Computed values

When orthorhombic Ga4CrHf in Pmmm, orthorhombic is calculated with PBE, the net magnetic moment μ is 0.56 Bohr magnetons per atom.

Measurements on unstrained GaAs0.5P0.5 (alloy, F-43m) find a band gap of 2.05 eV. We ran GW (G0W0 from LDA) on CuAu-ordered GaAs0.5P0.5 in P-4m2, tetragonal (ε_biax = -3% in the (001) plane) and found that its calculated band-gap energy is 1.40 eV.

We ran PBEsol on HfZr3S8 in I-42m (at 1 GPa) and found that its electron effective mass m* is 0.20 m₀.

We ran SevenNet-l3i5 (machine-learned potential) on WMoCrN3 in R32 and found that its average volume per atom is 9.7 Å³ per atom.

We ran r²SCAN on Al5InSb4As2 in Cm (remark: doubtful: it includes the strain energy of another functional's geometry) and found that its E_form is -0.33 eV per atom.

When hexagonal AlBNAs in P-6m2, hexagonal is calculated with LDA, the electron effective mass m* is 0.24 m₀.

We ran PBE on orthorhombic Sn2Cd3Pt3 in Pmm2, orthorhombic and found that its average volume per atom is 21.4 Å³ per atom.

We ran PBE on GeSi5N8 in I-4 (-1.5% biaxial strain in the (001) plane) and found that its average volume per atom is 9.9 Å³ per atom.

When NbW in Pm-3m is calculated with PBEsol (remark: doubtful: it includes the strain energy of another functional's geometry), the E − E(Cmmm ordering) is 9.130 meV per atom.

Measurements on Sr4Ti3O10 (I4/mmm) find a band gap of 3.39 eV (film, 49.3 nm, in the basal plane, ellipsometry and reflectivity). When Sr4Ti3O10 in I4/mmm is calculated with HSE03, the calculated band-gap energy is 3.04 eV.

We ran LDA on tetragonal ordered Zn0.5Hg0.5I2 in P-4m2, tetragonal (uniaxial strain ε = -0.8% along [100]) and found that its average volume per atom is 35.8 Å³ per atom.

When TaCrP8 in C2 is calculated with PET-OMat-S (machine-learned potential) (remark: without LO-TO splitting), the highest Γ-point phonon frequency is 497 1/cm.

When hexagonal V3Ga3N8 in P-6, hexagonal (ε_biax = +2% in the (0001) plane) is calculated with PBE, the calculated band-gap energy is 0.00 eV.

We ran MACE-MPA-0 (machine-learned potential) on trigonal PtSeTe in P3m1, trigonal (uniaxial strain ε = -1.2% along [11-20]) (remark: doubtful: it relaxed to a cell whose proportions differ from the given one's by over 8%) and found that its strain energy E_s is 0.941 meV per atom and its uniaxial tensile stress (negative in compression) is -1.039 GPa.

In experiments on KNbO3 (P4mm), the volume is 12.98 Å³/atom (diffraction). When cubic perovskite potassium niobate is calculated with LDA, the average volume per atom is 12.4 Å³ per atom.

We ran r2SCAN+D3(BJ) on monoclinic BiSbSeTe2 in C2/m, monoclinic (ε_biax = +1.6% in the (100) plane) and found that its average volume per atom is 32.4 Å³ per atom.

When rhombohedral Pb3BiRb2 in R-3m, rhombohedral is calculated with PBEsol, the average volume per atom is 35.5 Å³ per atom.

We ran PET-MAD-S 1.6 (machine-learned potential) on Ti2SeS in P-6m2 and found that its average volume per atom is 16.0 Å³ per atom.

We ran PBE on BaPbTi2O6 in Pm (-0.5% biaxial strain in the (001) plane) and found that its directional harmonic mean hole mass ⟨1/m_h*⟩⁻¹ is 0.608 m₀.

When orthorhombic In2Ca2O5 in Ima2, orthorhombic (fixed Sr2In2O5 cell) is calculated with PBE (remark: doubtful: the cells may differ in a second way, such as a distortion that only some of them made, so their differences needn't come from the stated change), the average nearest-neighbor distance is 2.172 angstrom and the average Ca-site bond length (7 nearest neighbors) is 2.658 angstrom.

We ran r²SCAN on hexagonal RuPBr in P-6m2, hexagonal (at 1.5 gigapascals) and found that its DOS within ~0.2 eV of E_F is 0.367 states/eV per atom, its spin polarization around the Fermi energy is -9.15 % and its largest on-site spin moment is 2.927 Bohr magnetons.

We ran PBE on cubic V2ZnSe4 in Fd-3m, cubic (remark: doubtful) and found that its DOS within ~0.4 eV of E_F is 0.758 states/eV per atom and its spin polarization around the Fermi energy is 96.98 %.

We ran SevenNet-l3i5 (machine-learned potential) on rhombohedral lithium bismuthate in R-3, rhombohedral and found that its bulk modulus B is 63 GPa.

When hexagonal ordered GaTe0.5Se0.5 in P-6m2, hexagonal (at 2 gigapascals) is calculated with PBE+D3(BJ), the unit cell dimension a is 3.889 angstrom, the c-axis length is 15.67 angstrom, the mass density is 5.599 g/cm^3, the average nearest-neighbor distance is 2.488 angstrom, the shortest center-to-vertex distance in the Se coordination polyhedron is 2.504 angstrom and the d_max from Se to its first coordination shell is 2.504 angstrom.